First-principles data

## rhombohedral CrSe2 (space group R-3m, #166)
rVV10 results
density of states within about 0.2 eV of the Fermi level: 0.720 states/eV per atom
mean Fermi velocity: 2.840 10⁵ m/s
spin polarisation near the Fermi level: 73.62 %
largest spin moment on one atom: 2.503 μB

## tetragonal Ir2ZrAs2 (space group I4/mmm, #139), in the unit cell of ZrCo2As2
DFT-LDA results
density of states within about 0.2 eV of the Fermi level: 0.695 states/eV per atom

## orthorhombic ZnRhSr (space group Imma, #74)
HISS+SOC results
density of states within about 0.2 eV of the Fermi level: 0.313 states/eV per atom

## tetragonal MoZrN (space group P4/nmm, #129)
MN15-L results
density of states within about 0.2 eV of the Fermi level: 0.393 states/eV per atom

## rhombohedral AlZn3Mg2 (space group R-3m, #166)
N12 results
density of states within about 0.2 eV of the Fermi level: 0.321 states/eV per atom

## YNi4In (space group F-43m)
SCAN+rVV10 results
density of states within about 0.2 eV of the Fermi level: 0.671 states/eV per atom

## tetragonal NiMnSi4 (space group P4/mmm, #123)
rSCAN results
density of states within about 0.2 eV of the Fermi level: 0.448 states/eV per atom

## trigonal ZrY2N3 (space group P-3m1, #164), at 12 GPa
MS-B86bl results
density of states within about 0.2 eV of the Fermi level: 0.175 states/eV per atom

## tetragonal InAuSb2 (space group P4/mmm, #123)
HSE06 hybrid DFT results
density of states within about 0.2 eV of the Fermi level: 0.395 states/eV per atom

## hexagonal Cd2Ti (space group P6/mmm, #191)
DFT (PBEsol) results
density of states within about 0.2 eV of the Fermi level: 0.964 states/eV per atom
mean Fermi velocity: 2.886 10⁵ m/s
spin polarisation near the Fermi level: 0.51 %
shear modulus (Hill average): 47.07 GPa
Young's modulus (Hill average): 121.3 GPa
elastic constant C11: 175.5 GPa

## rhombohedral GaMg3La4 (space group R-3m, #166), at 3 GPa
WC results
density of states within about 0.2 eV of the Fermi level: 0.978 states/eV per atom

## SrMgPdGe2 (space group I-4m2), +4.5% shear strain between [100] and [001]
HSE03 results
density of states within about 0.2 eV of the Fermi level: 0.290 states/eV per atom
energy relative to the unstrained cell: 6.937 meV/atom
shear stress: 2.291 GPa

## monoclinic WOBr3 (space group C2/m, #12), uniaxial strain ∥ [100]: +2%
HSE06 hybrid DFT results
density of states within about 0.2 eV of the Fermi level: 0.464 states/eV per atom

## trigonal W3Se4Te2 (space group P-3m1, #164)
rVV10 results
density of states within about 0.2 eV of the Fermi level: 0.368 states/eV per atom

## Ca2Al3 (space group Immm)
r2SCAN+D3(BJ)-ATM results
density of states within about 0.2 eV of the Fermi level: 0.537 states/eV per atom
Drude plasma energy (mean over directions): 4.904 eV
resistivity times mean free path, ρλ (mean over directions): 14.92 10⁻¹⁶ Ω m²

## orthorhombic GaZnTiMg (space group Pmmm, #47)
mBEEF results
density of states within about 0.2 eV of the Fermi level: 0.446 states/eV per atom
mean Fermi velocity: 4.479 10⁵ m/s

## Sr2NiAl2Ga (space group P-6m2), on the lattice of Sr2PdAl2Ga
HSE06 hybrid DFT results
density of states within about 0.2 eV of the Fermi level: 0.729 states/eV per atom

## D03 GaFe3 (space group Fm-3m, #225), sheared by +4.5% between the [001] and [110] axes
DFT (PBEsol) results
density of states within about 0.2 eV of the Fermi level: 0.830 states/eV per atom
mean Fermi velocity: 2.488 10⁵ m/s
spin polarisation near the Fermi level: -38.96 %
largest spin moment on one atom: 2.407 μB
energy relative to the unstrained cell: 11.02 meV/atom
shear stress: 6.918 GPa
experiment: unstrained GaFe3 (Fm-3m): ordered moment = 1.7 μB (for Fe)

## hexagonal ZrSi2 (space group P6222, #180)
DFT (PBEsol) results
density of states within about 0.2 eV of the Fermi level: 0.439 states/eV per atom
energy relative to the Cmcm structure: 125.9 meV/atom

## rhombohedral Zn3Al (space group R-3m, #166)
HSE06 hybrid DFT results
remark: doubtful: it relaxed to a cell whose proportions differ from the given one's by over 8%
density of states within about 0.2 eV of the Fermi level: 0.244 states/eV per atom
mean Fermi velocity: 15.34 10⁵ m/s

## cubic Cu4PdYb (space group F-43m, #216)
LDA (VWN) results
remark: doubtful
density of states within about 0.2 eV of the Fermi level: 1.013 states/eV per atom

## tetragonal AuPtSc (space group I4mm, #107)
HSE06 hybrid DFT results
density of states within about 0.2 eV of the Fermi level: 0.413 states/eV per atom
mean Fermi velocity: 5.860 10⁵ m/s

## hexagonal Mo2P3 (space group P-6m2, #187)
HSE06 hybrid DFT results
density of states within about 0.2 eV of the Fermi level: 0.155 states/eV per atom

## SrLaO4 (space group Cm), +0.75% biaxial strain in the (100) plane
DFT (PBEsol) results
remark: doubtful: the average over energy may be far from the value at the Fermi level itself, and can even change the other way
density of states within about 0.2 eV of the Fermi level: 1.109 states/eV per atom

## cubic Au5La (space group F-43m, #216)
HSE12s results
density of states within about 0.2 eV of the Fermi level: 0.457 states/eV per atom

## epsilon-Ti2N (space group P42/mnm, #136)
DFT (PBEsol) results
density of states within about 0.2 eV of the Fermi level: 0.482 states/eV per atom

## tetragonal Hf4CB3 (space group P4/mmm, #123)
LAK results
density of states within about 0.2 eV of the Fermi level: 0.412 states/eV per atom

## L12 Cu3Pd
r2SCAN+rVV10 results
density of states within about 0.2 eV of the Fermi level: 0.341 states/eV per atom
energy relative to the I4/mmm structure: -8.39 meV/atom

## tetragonal Mg2SrSi2 (space group I4/mmm, #139)
HSE06 hybrid DFT results
density of states within about 0.2 eV of the Fermi level: 0.183 states/eV per atom

## NiCu2Sn4 (space group C2/m), +1% uniaxial strain along [001]
DFT-LDA results
density of states within about 0.2 eV of the Fermi level: 0.344 states/eV per atom
energy relative to the unstrained cell: 0.693 meV/atom
uniaxial stress, positive in tension: 1.067 GPa

## SrRuP (space group P4/nmm), -0.8% biaxial strain in the (001) plane
LDA+SOC results
density of states within about 0.2 eV of the Fermi level: 0.543 states/eV per atom

## orthorhombic Al3Ru4Ta (space group Pmmm, #47)
DFT-LDA results
density of states within about 0.2 eV of the Fermi level: 0.568 states/eV per atom